- Ir₂TiCa in P4/mmm, #123: LDA ΔEf -0.65 eV/atom
- Bi₂La₂O₄SeS in Pm, #6: LDA mixing enthalpy with respect to P21/m LaBiO₂Se and P21/m LaBiO₂S 3.139 meV atom⁻¹
- Ga₂InTe₂Se in Cm, #8: r2SCAN+D3(BJ) frequency of the lowest Γ-point optical mode (negative values denote imaginary frequencies) 36.25 cm^-1
- Ni₂RhSc in P4/mmm, #123: GGA-PBEsol volume 13.0 Å³/atom
- Al3GaN2As2 in Cmm2: vdW-DF-cx (remark: doubtful: it includes the strain energy of another functional's geometry) ΔEf -0.60 eV/atom
- GaRuSr₂ in R3m, #160, +0.75% biaxial strain parallel to (0001): WC+SOC density of states N(E) averaged over approximately EF ± 0.2 eV 0.831 states/eV per atom, average vF 3.529 10⁵ m/s
- AuYO₂ in R3̄m, #166: r²SCAN volume 16.5 Å³/atom
- IrBaSiO₆ in P312, #149: r²SCAN magnetic moment 0.32 μB/atom
- Ti2N in P-3m1, +3.6% shear strain between [11-20] and [1-100]: HSE03 theoretical band gap 0.00 eV
- Zn4InGaO7 in P63/mmc: DD-r2SCANH theoretical Eg (direct) 3.746 eV
- ZnMg₃Se₃Te in Cm, #8: LAK (remark: doubtful: it includes the strain energy of another functional's geometry) mixing enthalpy with respect to Cm Zn₄Se₃Te and Cm Mg₄Se₃Te 5.914 meV atom⁻¹
- Ba₂H₂BrI in P4mm, #99: LDA volume 25.0 Å³/atom
- Mg2SiO4 in I-42d: RS-DDH theoretical band gap 8.25 eV; vs experimental value: Mg2SiO4 (forsterite, Pnma): band gap 8.7 eV (300 K, normal-incidence specular reflectance)
- ZnRh₂Nb in I4/mmm, #139: r²SCAN ΔEf -0.60 eV/atom
- In4AlP4Bi in Imm2: optB86b-vdW theoretical band gap 0.00 eV
- YRb₃Br₆ in R3̄, #148: HSE (remark: without LO-TO splitting) maximum zone-center phonon frequency (no LO-TO splitting) 183 cm^-1
- CrW₅ in P4/mmm, #123: GGA-PBEsol frequency of the lowest Γ-point optical mode (negative values denote imaginary frequencies) 88.44 cm^-1
- In3N2P in P31m: vdW-DF-cx (remark: doubtful: it includes the strain energy of another functional's geometry) ΔEf -0.04 eV/atom
- Li₂RbPBr₆ in R3̄, #148: r²SCAN volume 31.7 Å³/atom
- Zn₃Sn₂Te₅ in I4̄m2, #119: r²SCAN ΔEf -0.26 eV/atom
- Sn₂Pb₂Se₂STe in Cm, #8, +2% biaxial strain parallel to (001): GGA-PBEsol volume 28.4 Å³/atom
- Sn₂BeMgP₄ in I4̄, #82: GGA-PBEsol frequency of the lowest Γ-point optical mode (negative values denote imaginary frequencies) 86.44 cm^-1
- Ag₂WNbTa₂ in Cmmm, #65: HSE12s volume 17.6 Å³/atom
- LaNiBi in F-43m: AM05 volume 24.3 Å³/atom
- Zn₄Se₃Te in Cm, #8: HSE theoretical band gap 1.92 eV
- Ti2Co in I4/mcm: r²SCAN density of states N(E) averaged over approximately EF ± 0.2 eV 1.120 states/eV per atom
- Hg₃ZnTe₄ in P4̄3m, #215: SG4 volume 32.8 Å³/atom
- Hf₃SiO₈ in P4̄3m, #215: r²SCAN crystal density 9.301 g/cc, average distance from each atom to its closest neighbor 1.892 Å, unit-cell edge length a 4.979 Å, mean distance d_avg of the 4 nearest atoms from the Si site 1.673 Å
- SnAl₂MgAs₄ in I4̄2m, #121: r2SCAN+D3(BJ) ΔEf -0.49 eV/atom
- 3R-niobium(IV) sulfide: vdW-DF2 density of states N(E) averaged over approximately EF ± 0.4 eV 0.759 states/eV per atom
- SiC (carborundum) in I2₁2₁2₁, #24: non-SCC DFTB (tight binding) volume 12.1 Å³/atom; vs experimental value: SiC (R3m): volume 10.33 Å³/atom (diffraction)
- RhIrRuW in Pmmm, #47: GGA-PBEsol density of states N(E) averaged over approximately EF ± 0.2 eV 0.485 states/eV per atom, average vF 5.526 10⁵ m/s, polycrystalline shear modulus in the Voigt-Reuss-Hill approximation 218.9 GPa, modulus of elasticity (Hill average) 543.6 GPa, direction-averaged Drude plasma frequency 5.700 eV, product of resistivity and electron mean free path, averaged over directions 10.49 10⁻¹⁶ Ω m²